First-principles data

With DFT (PBE), we obtain for the (0 1 0) facet of indium gallium phosphide InGa2P3 (space group Imm2) (slab thickness = 5.9 Å) an ionization energy of 5.36 eV.
With DFT (PBE), we obtain for silicon substituting for gallium in gallium aluminum phosphide GaAlP2 (space group R3m) (doped with 25% silicon) a lattice constant a of 3.878 Å, a lattice constant c of 18.98 Å, a mean distance from the doped site to its 4 nearest neighbours of 2.328 Å and a change in volume per atom of -1.286 %.
With DFT (PBEsol), we obtain for nitrogen substituting for carbon (site 5 of 5) in W2Si3C5 (space group P3m1) (doped with 6.67% nitrogen) (remark: doubtful: the cells may differ in a second way, such as a distortion that only some of them made, so their differences needn't come from the stated change) a lattice constant a of 3.081 Å, a lattice constant c of 13.66 Å, a mean distance from the doped site to its 4 nearest neighbours of 1.994 Å and a change in volume per atom of -0.565 %.
With HSE06@PBE, we obtain for the (0 0 1) facet of CdBiS2Cl (space group Pnma) (slab thickness = 12.5 Å) an electron affinity of 3.80 eV.
With DFT (PBE), we obtain for Al2BN3 (space group Cmc21) a lattice constant a of 8.899 Å, a lattice constant b of 5.116 Å, a lattice constant c of 4.680 Å, a density of 3.329 g/cm³, a mean distance to the nearest neighbour of 1.702 Å and a shortest distance between two atoms of 1.600 Å.
Calculations on a neutral Pt vacancy in Ti2PtNiSi2 (space group Pmn21) (24-atom cell, from the pure elements) with DFT (PBEsol) yield a formation energy of 3.01 eV.
With PET-OMAD-S (machine-learned potential), we obtain for the aluminum indium gallium phosphide Al2InGa2P5 (space group Imm2) a volume of 21.2 Å³/atom.
Calculations on a (110) film of Fe (slab thickness of about 14 Å) with DFT (PBE) yield a work function of 4.80 eV.
Calculations on the (010) surface of HfTiSi2 (space group P21/m) (7.4 Å film) with DFT (PBE) yield a mean distance to the nearest neighbour of 2.506 Å, a distance between the film's outermost nuclei of 5.781 Å and a shortest distance between two atoms of 2.384 Å.
Calculations on Pb2SnSeTe2 (space group Imm2) with DFT (PBE) (remark: doubtful: the gap is so narrow that the bands may be inverted) yield a hole mass (harmonic mean over directions) of 0.089 m_e.
With MACE-MPA-0 (machine-learned potential), we obtain for AlSb (space group I-4m2) a volume of 29.9 Å³/atom. In experiments on AlSb (F-43m), the volume is 28.86 Å³/atom (diffraction).
With DFT (PBEsol), we obtain for a sheet of magnesium manganese zinc chloride MgMnZn2Cl8 an ionization energy of 6.42 eV.